Calculated properties

Task: estimate the DFT (PBEsol) result for RbPrSe₂ (space group R3̄m) (+1.6% isotropic strain within the (101̄0) plane).
Answer: magnetic moment 0.50 Bohr magnetons per atom

Task: estimate the PET-OMAD-S (machine-learned potential) result for Mg2Hg2SSe3 (space group R3m) (+0.75% uniaxial strain along [1-100]).
Answer: atomic volume 26.6 Å3/atom

Task: estimate the GAM result for Ba₂GdSbO₆ (space group Fm3̄m).
Answer: magnetic moment 0.70 Bohr magnetons per atom

Q: What does SevenNet-l3i5 (machine-learned potential) give for ordered Cs₁.₅Rb₀.₅S (space group P4̄m2)?
A: The atomic volume is 45.5 Å3/atom.

Task: estimate the r2SCAN meta-GGA result for SiO2 (space group I-42d) (at 6 GPa).
Answer: atomic volume 12.3 Å3/atom
Experiment gives SiO2 (P3221) at ambient pressure a volume of 12.56 Å³/atom (diffraction).

Task: estimate the N12 result for Al₆BAs₇ (space group R3m) (+0.75% isotropic strain within the (0001) plane).
Answer: calculated smallest direct gap 0.321 eV

Q: What does SOGGA11 give for Pb4Zn3Se7 (space group R3m) (at 4 GPa)?
A: The density of electronic states g(E) within roughly 0.4 eV on either side of the Fermi level is 0.119 states/eV per atom.

Task: estimate the HSE06 hybrid DFT result for Cu3HgTe4 (space group P-43m).
Answer: E_form -0.03 eV/atom

Task: estimate the r2SCAN meta-GGA result for Sr₄TiCoO₈ (space group Cmmm) (8 GPa) (remark: doubtful: the run may have ended in a false, metastable or unconverged electronic or spin state).
Answer: density of electronic states g(E) within roughly 0.4 eV on either side of the Fermi level 0.289 states/eV per atom, spin polarization P close to the Fermi level -80.61 % and largest on-site spin moment 0.738 μ_B

Task: estimate the HSE06 hybrid DFT result for C19Cr2Fe3O19Sb2 (space group P-1).
Answer: calculated smallest direct gap 2.794 eV

Q: What does PET-MAD-S 1.6 (machine-learned potential) give for Ag2MgGeS4 (space group I-42m)?
A: The lowest Γ-point phonon frequency excluding acoustic modes (imaginary reported as negative) is -56.00 1/cm.

Task: estimate the PET-OMAD-S (machine-learned potential) result for Zr4VC3N2 (space group R-3m).
Answer: elastic stiffness constant C44 185.9 GPa, ν_H 0.227, longitudinal wave velocity of the polycrystalline aggregate 8.142 km s⁻¹, transverse sound velocity v_t of the polycrystalline aggregate 4.837 km s⁻¹ and Debye temperature (elastic) 706.3 K

Task: estimate the DFT (PBEsol) result for Pd5AuIn3 (space group P63/mcm) (at 2.5 GPa).
Answer: atomic volume 16.4 Å3/atom

Q: What does TASK give for KCaHgSb (space group P4̄3m) (at the lattice parameters of KBaHgSb)?
A: The calculated smallest direct gap is 2.105 eV.

Task: estimate the DFT-LDA result for Rh₂Au (space group P3̄m1).
Answer: calculated bandgap energy 0.00 eV

Task: estimate the DFT (PBEsol) result for Mn3NbFe2 (space group P4/mmm) (remark: without LO-TO splitting).
Answer: highest phonon wavenumber at q = 0 (without LO–TO splitting) 284 1/cm

Task: estimate the mBEEF result for TiTa₂Fe₃ (space group P4/mmm) (remark: doubtful).
Answer: density of electronic states g(E) within roughly 0.2 eV on either side of the Fermi level 0.594 states/eV per atom, spin polarization P close to the Fermi level 57.92 % and largest on-site spin moment 1.461 μ_B

Task: estimate the PBE+U result for Gd₂Pd₃Pb₂ (space group Pbam).
Answer: atomic volume 22.9 Å3/atom

Task: estimate the DFT (PBEsol) result for Sc₂InGaO₆ (space group R3) (uniaxial [112̄0] strain of +1.5%).
Answer: atomic volume 11.5 Å3/atom

Q: What does HSE12 give for AuGaSTe (space group R3m) (at the lattice parameters of InGaSTe)?
A: The calculated bandgap energy is 0.00 eV.

Q: What does GAM give for AlFeO₃ (space group R3c) (remark: not the ground state)?
A: The E_form is -1.66 eV/atom.

Task: estimate the r2SCAN meta-GGA result for monoclinic barium bismuth oxide (space group C2/m).
Answer: smallest first-neighbour distance of bismuth 2.132 Å and maximum distance from Bi to its first-shell neighbors 2.305 Å

Q: What does HISS give for HgCr2O4 (space group I41/amd) (-2% biaxial strain in the (100) plane)?
A: The calculated bandgap energy is 3.73 eV.

Q: What does MS1 give for CrTi2SiC4 (space group P3m1)?
A: The magnetic moment is 0.25 Bohr magnetons per atom.